ordered GeI₀.₇₅Br₁.₂₅ (Cm)
functional: r2SCAN+rVV10
mean distance from I to its 3 nearest neighbours: 3.001 Å
mean distance from Br to its 3 nearest neighbours: 2.840 Å

Cs₂NaInI₄ (P2/m)
functional: AM05
formation energy: -1.22 eV/atom

TiVMoRu (F4̄3m), cell parameters taken from TiVMoCo
functional: PBEsol
density of states within about 0.2 eV of the Fermi level: 0.689 states/eV per atom
mean Fermi velocity: 4.463 10⁵ m/s
Drude plasma energy (mean over directions): 6.293 eV
resistivity times mean free path, ρλ (mean over directions): 7.188 10⁻¹⁶ Ω m²

NbCoGa2 (P4/mmm), -1% uniaxial strain along [100]
functional: MACE-MPA-0 (machine-learned potential)
volume: 14.2 Å³/atom

NbV2Al3 (C2/m)
functional: HSE06
bulk modulus: 155 GPa

In₃AlP₂As₂ (P3m1), -4.5% [11̄00] uniaxial strain
functional: LDA
volume: 24.4 Å³/atom

HgSe (Pnma), -2.25% biaxial strain in the (100) plane, other dimensions held
functional: r2SCAN+D3(BJ)
remark: without LO-TO splitting
highest zone-center phonon frequency: 205 cm-1
lab value: unstrained HgSe (F-43m): highest zone-centre phonon = 133 cm⁻¹ (90 K, Raman scattering)

Mg₃Cu₄Al (P4/mmm)
functional: PBEsol
phonon-limited resistivity at 300 K: 6.2 μΩ cm

BaPd₂Zn (R3̄m)
functional: PBEsol
elastic constant C13: 26.18 GPa
elastic constant C33: 88.56 GPa
elastic constant C44: 13.19 GPa
Drude plasma energy (mean over directions): 4.692 eV
Drude plasma energy (in the basal plane): 5.247 eV
resistivity times mean free path, ρλ (mean over directions): 16.31 10⁻¹⁶ Ω m²

SrMgPtGe2 (I-4m2)
functional: PET-MAD-S 1.6 (machine-learned potential)
remark: without LO-TO splitting
highest zone-center phonon frequency: 286 cm-1

TeBr₃ (Cm)
functional: HSE06+D3
lattice constant a: 6.999 Å
lattice constant b: 12.05 Å
lattice constant c: 7.376 Å
density: 4.149 g/cm³
mean distance to the nearest neighbour: 2.616 Å
β of the conventional cell: 109.1 °

LiTaRuSi (F4̄3m)
functional: rMS-RPBEl
formation energy: -0.47 eV/atom